compound, space group, system, theory, remark, result, measured
CdNiTiTe4, -, "nanosheet, biaxially strained in plane by +1.5%", GGA-PBEsol, -, average DOS within approximately ±0.2 eV of the Fermi level 0.863 states/eV per atom; max. atomic spin moment ms 0.010 Bohr magnetons, -
LaSe, Fm-3m, on the lattice of LaTe, GGA-PBE, -, average DOS within approximately ±0.2 eV of the Fermi level 0.668 states/eV per atom; average vF 6.796 10⁵ m/s; Hill shear modulus 15.19 GPa; Young's modulus E in the Hill approximation 38.18 GPa; elastic constant C11 59.94 GPa; elastic constant C12 9.23 GPa, -
TaMoS2Se2, "P3m1, #156", -, DFT-LDA, -, average DOS within approximately ±0.2 eV of the Fermi level 0.443 states/eV per atom, -
Hf3VN4, "Pm-3m, #221", constrained to the Hf3TiN4 lattice, GGA-PBE, doubtful, average DOS within approximately ±0.2 eV of the Fermi level 0.399 states/eV per atom; max. atomic spin moment ms 1.715 Bohr magnetons, -
Ag5AuIn2, C222, -, DFT-LDA, "doubtful: the k-mesh, or the interpolation on it, may be too coarse", average DOS within approximately ±0.2 eV of the Fermi level 0.293 states/eV per atom, -
fcc Co, -, -, r2SCAN meta-GGA, -, average DOS within approximately ±0.2 eV of the Fermi level 0.645 states/eV per atom; average vF 5.391 10⁵ m/s; electron spin polarization in an energy window around EF -60.83 %; Hill shear modulus 111.9 GPa; Young's modulus E in the Hill approximation 286.4 GPa; elastic constant C11 295.8 GPa, "Young's modulus 199.7 GPa (β (fcc), 298 K), C11 225 GPa (298 K); Co (P63/mmc): shear modulus 79 GPa"
Nb2SiN, P4/mmm, +0.75% shear strain between [110] and [001], GGA-PBEsol, -, average DOS within approximately ±0.2 eV of the Fermi level 0.605 states/eV per atom; average vF 5.526 10⁵ m/s; strain energy per atom 0.154 meV per atom; shear stress 0.488 GPa, -
AuPdZn2, "Fm-3m, #225", -, r2SCAN meta-GGA, -, average DOS within approximately ±0.2 eV of the Fermi level 0.292 states/eV per atom; average vF 12.11 10⁵ m/s, -
SnSi2, "P-3m1, #164", constrained to the GeSi2 lattice, GGA-PBEsol, -, average DOS within approximately ±0.2 eV of the Fermi level 0.101 states/eV per atom, -
MgCuPBr, "R3m, #160", constrained to the MgCuPCl lattice, PBE+D3(BJ), -, average DOS within approximately ±0.2 eV of the Fermi level 0.285 states/eV per atom; average vF 5.801 10⁵ m/s, -
Ti3Co3GeSi2, "P-62m, #189", -, SCAN, -, average DOS within approximately ±0.2 eV of the Fermi level 0.650 states/eV per atom, -
Cu3Au-type Pt3Sn, -, -, GGA-PBEsol, -, average DOS within approximately ±0.2 eV of the Fermi level 0.301 states/eV per atom; average vF 2.981 10⁵ m/s, -
CoAg, P-6m2, -, DFT-LDA, -, average DOS within approximately ±0.2 eV of the Fermi level 1.339 states/eV per atom; average vF 2.699 10⁵ m/s; electron spin polarization in an energy window around EF -76.44 %; max. atomic spin moment ms 1.681 Bohr magnetons, -
MnCo, "P-6m2, #187", "ε_[0001] = -1.5%, uniaxial", GGA-PBEsol, -, average DOS within approximately ±0.2 eV of the Fermi level 1.266 states/eV per atom; average vF 3.206 10⁵ m/s; strain energy per atom 3.733 meV per atom; tension-positive uniaxial stress -8.017 GPa, -
La2Ag4MgCd, "P4/mmm, #123", -, r2SCAN meta-GGA, -, average DOS within approximately ±0.2 eV of the Fermi level 0.936 states/eV per atom, -
W3Ag, P2/m, +1% biaxial strain in the (010) plane, r2SCAN meta-GGA, -, average DOS within approximately ±0.2 eV of the Fermi level 0.670 states/eV per atom, -
Zr2Cr2WRe, "C2/m, #12", constrained to the Zr2V2WRe lattice, PBE+rVV10L, -, average DOS within approximately ±0.2 eV of the Fermi level 0.608 states/eV per atom, -
MnP-type NiGe, -, "ε_[100] = -0.8%, uniaxial", GGA-PBE, -, average DOS within approximately ±0.2 eV of the Fermi level 0.328 states/eV per atom; strain energy per atom 0.453 meV per atom; tension-positive uniaxial stress -1.160 GPa, -
L12 YAl3, -, -, rSCAN, -, average DOS within approximately ±0.2 eV of the Fermi level 0.280 states/eV per atom; average vF 8.681 10⁵ m/s, -
Ge3C, "P-4m2, #115", -, GGA-PBEsol, -, average DOS within approximately ±0.2 eV of the Fermi level 0.110 states/eV per atom; Hill shear modulus 65.75 GPa; Young's modulus E in the Hill approximation 162.2 GPa; elastic constant C11 180.1 GPa; elastic constant C12 54.85 GPa; elastic constant C13 65.54 GPa, -
WPdGe, P4/nmm, -, rev-vdW-DF2, -, average DOS within approximately ±0.2 eV of the Fermi level 0.633 states/eV per atom, -
NbAlMo, "P3m1, #156", -, GGA-PBEsol, -, average DOS within approximately ±0.2 eV of the Fermi level 0.548 states/eV per atom; average vF 4.080 10⁵ m/s, -
HfTi3Si2Ge2, "Pm, #6", -, r2SCAN meta-GGA, -, average DOS within approximately ±0.2 eV of the Fermi level 0.281 states/eV per atom, -
La2HgPbSi2, "Imm2, #44", -, GGA-PBEsol, -, average DOS within approximately ±0.2 eV of the Fermi level 0.383 states/eV per atom, -
TaNbCN, P3m1, "+1% biaxial strain in the (0001) plane, other dimensions held", GGA-PBE, -, average DOS within approximately ±0.2 eV of the Fermi level 0.430 states/eV per atom; average vF 4.455 10⁵ m/s; strain energy per atom 4.930 meV per atom; half-trace of the in-plane stress tensor (compression negative) 7.279 GPa, -
MoCr2Sn6, C222, -, r2SCAN meta-GGA, not the ground state; doubtful, average DOS within approximately ±0.2 eV of the Fermi level 0.628 states/eV per atom; electron spin polarization in an energy window around EF 18.41 %; max. atomic spin moment ms 3.672 Bohr magnetons, -
A15 V3Au, -, -, GGA-PBEsol, -, average DOS within approximately ±0.2 eV of the Fermi level 1.792 states/eV per atom, -
Ni3Cd3S4, "Pm, #6", -, GGA-PBEsol, doubtful, average DOS within approximately ±0.2 eV of the Fermi level 0.282 states/eV per atom, -
AuGaSSe, -, sheet, PW91, -, average DOS within approximately ±0.2 eV of the Fermi level 0.636 states/eV per atom, -
In3N2Sb, "I-4m2, #119", -, GGA-PBEsol, -, average DOS within approximately ±0.2 eV of the Fermi level 0.307 states/eV per atom; Hill shear modulus 6.98 GPa; Young's modulus E in the Hill approximation 20.36 GPa; elastic constant C11 95.29 GPa; elastic constant C12 76.66 GPa; elastic constant C13 77.76 GPa, -
D023 ZrAl3, -, -1% isotropic strain within the (001) plane, GGA-PBEsol, -, average DOS within approximately ±0.2 eV of the Fermi level 0.258 states/eV per atom; strain energy per atom 2.895 meV per atom; half-trace of the in-plane stress tensor (compression negative) -2.824 GPa, -
Ti2NbGe6, "C222, #21", -3% isotropic strain within the (010) plane, TPSS, -, average DOS within approximately ±0.2 eV of the Fermi level 0.329 states/eV per atom; strain energy per atom 33.65 meV per atom; half-trace of the in-plane stress tensor (compression negative) -11.83 GPa, -